Within revTPSS, Sr₂LaNbO₆ (space group I4/m, no. 87) is found to have a calculated bandgap energy of 3.0 eV.
Experimentally, unstrained ZrO2 (tetragonal, P42/nmc) has a band gap of 5.8 eV. zirconium dioxide (space group P4₂/nmc, no. 137) (under biaxial strain of +3% in the (001) plane) was studied in RPBE, where its calculated bandgap energy equals 3.5 eV.
An atomically thin sheet of Sb₄S₃Te₃ (+1% equibiaxial in-plane strain) was studied in PBE+D3(BJ), where its calculated bandgap energy equals 0.9 eV.
In₃Al₃P₅As (space group Pmm2, no. 25) was studied in HSE06@PBE, where its calculated bandgap energy equals 1.9 eV.
NaSnS₂ (space group R3̄m, no. 166) was studied in PBEsol, where its calculated bandgap energy equals 0.0 eV.
Within HSE03, an atomically thin sheet of Ge₂PBr (-1% equibiaxial in-plane strain) is found to have a calculated bandgap energy of 1.4 eV.
In the lab, unstrained Y2O3 (Ia-3) shows a band gap of 5.6 eV (approximate value). A-type Y2O3 (space group P-3m1) (+2% biaxial strain in the (10-10) plane, other dimensions held) was studied in PBEsol, where its calculated bandgap energy equals 4.0 eV.
iron(III) tantalate (space group C2/m, no. 12) was studied in HSE06, where its calculated bandgap energy equals 3.0 eV.
CoNiCuAl₃ (space group Pm, no. 6) (under biaxial strain of -1.5% in the (010) plane) was studied in PBE, where its calculated bandgap energy equals 0.0 eV.
Within PBE0@PBE, GeSiC₂ (space group R3m, no. 160) (under biaxial strain of -1% in the (112̄0) plane) is found to have a calculated bandgap energy of 2.8 eV.
AgSrN (space group P42/mmc) was studied in TPSS (remark: doubtful: so small a gap may close between the k-points), where its calculated bandgap energy equals 0.0 eV.
Within HSE06@PBE, HgFI (space group P4̄m2, no. 115) is found to have a calculated bandgap energy of 1.4 eV.
Within PBEsol, NaGdSSe (space group R3m, no. 160) (under biaxial strain of +3% in the (0001) plane) is found to have a calculated bandgap energy of 1.5 eV.
In experiments on NaBiS2 (alloy, Fm-3m), the band gap is 1.4 eV (nanostructure, optical absorption). NaBiS2 (space group Fdd2) was studied in PBEsol, where its calculated bandgap energy equals 0.9 eV.
BeZnS2 (space group P3m1) was studied in HSE06@PBE, where its calculated bandgap energy equals 4.2 eV.
SnGeSe₂ (space group Pmn2₁, no. 31) (with the lattice vectors of SnGeS₂) was studied in HSE06, where its calculated bandgap energy equals 0.5 eV.
Within WC, SnGeSeTe (space group R3m, no. 160) (under biaxial strain of -3% in the (0001) plane) is found to have a calculated bandgap energy of 0.0 eV.
Within LDA, W₄N₃ (space group I4/mmm, no. 139) is found to have a calculated bandgap energy of 0.0 eV.
RuMoN₂ (space group R3̄m, no. 166) (at a pressure of 8 GPa) was studied in PBE+SOC, where its calculated bandgap energy equals 0.0 eV.
Within PBEsol, Zn₆SeTe₅ (space group Cmmm, no. 65) is found to have a calculated bandgap energy of 0.0 eV.
Within PBE+D3, InAlAsN (space group Pmm2, no. 25) (under biaxial strain of +0.75% in the (001) plane) is found to have a calculated bandgap energy of 0.0 eV.
antifluorite beryllium carbide (under biaxial strain of +1.6% in the (110) plane) was studied in HSE06@PBE, where its calculated bandgap energy equals 1.8 eV.
Within WC, HfNb₂N₃ (space group P2/m, no. 10) (at a pressure of 5 GPa) is found to have a calculated bandgap energy of 0.0 eV.
CdSnO₂ (space group P4mm, no. 99) (with the lattice vectors of MgSnO₂) was studied in HSE06@PBE, where its calculated bandgap energy equals 1.0 eV.